Task: estimate the DFT-LDA result for Na$_{4}$Li$_{2}$CdCl$_{8}$ (No. 139) (remark: doubtful: it includes the strain energy of another functional's geometry).
Answer: mixing energy relative to Na$_{6}$CdCl$_{8}$ and Li$_{6}$CdCl$_{8}$ in the Fm$\bar{3}$m structure 21.71 meV per atom

Task: estimate the r²SCAN result for V$_{4}$Fe$_{4}$BiSb$_{3}$ (No. 215).
Answer: directionally averaged hole effective mass (harmonic mean) 1.190 m0, polycrystalline shear modulus in the Voigt-Reuss-Hill approximation 59.10 GPa, VRH Young's modulus 158.8 GPa, mixing energy relative to VFeSb and VFeBi in the F$\bar{4}$3m structure 3.700 meV per atom, Poisson's ratio (Voigt–Reuss–Hill average) 0.344 and polycrystalline longitudinal elastic wave velocity v$_{l}$ 5.377 km/s

Task: estimate the r²SCAN result for a neutral vacancy on the Pd sublattice (V$_\text{Pd}$) in NaPd$_{3}$O$_{4}$ (No. 223) (32-atom supercell, referenced to the pure elements).
Answer: E$_{f}$ 3.4 eV

Q: What does GGA-PBEsol give for a (110) film of InN (about 11 Å thick, with Al for the outermost In)?
A: The E$_{vac}$ − E$_{VBM}$ is 5.3 eV.

Task: estimate the GGA-PBE result for the (110) surface of chalcopyrite AgAlSe2 (I-42d) (8.5 Å film).
Answer: electron affinity χ 4.1 eV

Q: What does r2SCAN+rVV10 give for Sb substituting for Mo (site 4 of 4) in MoSSe (P3m1) (8.33% Sb) (remark: doubtful)?
A: The net spin magnetic moment per cell is 0.360 μ_B and the largest atomic spin magnetic moment is 0.157 μ_B.

Q: What does vdW-DF-cx give for a substitutional N impurity at the C site (N$_\text{C}$) in SiC (No. 119) (+1% (001) epitaxial strain, dopant fraction 1/27) (remark: doubtful: it includes the strain energy of another functional's geometry)?
A: The energy of substitution is -1.1 eV.

Task: estimate the r2SCAN+rVV10 result for Sn$_{3}$PbTe$_{4}$ (No. 221) (remark: doubtful: the cell and its end members may not have kept one structure).
Answer: mixing energy relative to SnTe and PbTe in the Fm$\bar{3}$m structure 5.685 meV per atom

Task: estimate the DFT-LDA result for a neutral vacancy on the Cd sublattice (V$_\text{Cd}$) (site 2 of 2) in Cd$_{2}$Zn$_{2}$S$_{3}$Se (No. 156) (calculated in a cell of 32 atoms) (remark: doubtful: the moment doesn't fit the electron count, so bands are partly filled on this k-mesh).
Answer: net spin magnetic moment per cell 0.768 μ_B and largest atomic spin magnetic moment 0.128 μ_B

Task: estimate the r2SCAN+rVV10 result for the (110) surface of rock-salt CsCl (film 4.9 angstroms in thickness).
Answer: E$_{vac}$ − E$_{VBM}$ 6.0 eV
When CsCl (Pm-3m) is measured, the ionisation energy is 7.71 eV (photoelectric threshold).

Q: What does PBE+D3 give for the (110) surface of cubic CsO$_{4}$Cl (film 11.4 angstroms in thickness) (remark: doubtful: the cells may differ in a second way, such as a distortion that only some of them made, so their differences needn't come from the stated change)?
A: The E$_{vac}$ − E$_{VBM}$ is 6.7 eV.

Q: What does GGA-PBEsol give for the (110) surface of CoNiAl$_{2}$ (No. 123) (film 8.0 angstroms in thickness)?
A: The vacuum work function is 4.9 eV.

Task: estimate the PBEsol+D3(BJ) result for the (100) surface of In$_{3}$PAs$_{2}$ (No. 119) (film 8.5 angstroms in thickness) (remark: doubtful: it includes the strain energy of another functional's geometry).
Answer: specific surface energy 0.8 J/m2

Q: What does GGA-PBE give for an atomically thin sheet of BC$_{8}$ (pair in the middle configuration) (remark: doubtful)?
A: The net spin magnetic moment per cell is 0.222 μ_B, the largest atomic spin magnetic moment is 0.046 μ_B and the pair association energy (negative favors association) is 0.380 eV.

Task: estimate the r²SCAN result for 2H-Si$_{0.5}$Ge$_{0.5}$.
Answer: V/N 21 Å^3/atom

Task: estimate the DFT-LDA result for ordered Cs$_{0.75}$Rb$_{1.25}$O (No. 8).
Answer: formation energy -1.1 eV/atom

Task: estimate the PET-OMat-S (machine-learned potential) result for the (100) surface of Hf$_{4}$CN$_{2}$ (No. 139) (film 8.9 angstroms in thickness).
Answer: specific surface energy 1.6 J/m2

Task: estimate the DFT-LDA result for the (111) surface of diamond cubic Si (Fd-3m) (12.6 Å film, hydrogen-capped).
Answer: excess energy per unit surface area vs. the bulk and free H$_{2}$ molecules 0.052 J/m2

Task: estimate the TPSS result for thortveitite-type In$_{2}$Ge$_{2}$O$_{7}$.
Answer: computed minimum vertical band gap 1.909 eV
Experiment gives it a band gap of 4.43 eV.

Task: estimate the GGA-PBE result for a slab model of the (001) surface of In (≈14-Å-thick layer).
Answer: vacuum work function 3.9 eV

Q: What does GGA-PBE give for the (10$\bar{1}$0) surface of 2H-AlP (film 10.1 angstroms in thickness)?
A: The computed E$_{gap}$ is 1.8 eV.
When bulk AlP (F-43m) is measured, the band gap is 2.5 eV.

Q: What does B3LYP give for CdZn$_{2}$O$_{3}$ (No. 186)?
A: The computed widest band gap in the vicinity of the Fermi level is 2.029 eV and the computed E$_{gap}$ (HOMO-LUMO) is 2.029 eV.

Q: What does WC give for a sheet of Mg2BrCl3?
A: The computed E$_{gap}$ is 3.6 eV.

Q: What does PBE+D3 give for the (11$\bar{2}$0) surface of ordered CdS$_{0.2}$Te$_{0.8}$ (No. 160) (film 9.2 angstroms in thickness)?
A: The electron affinity χ is 4.0 eV.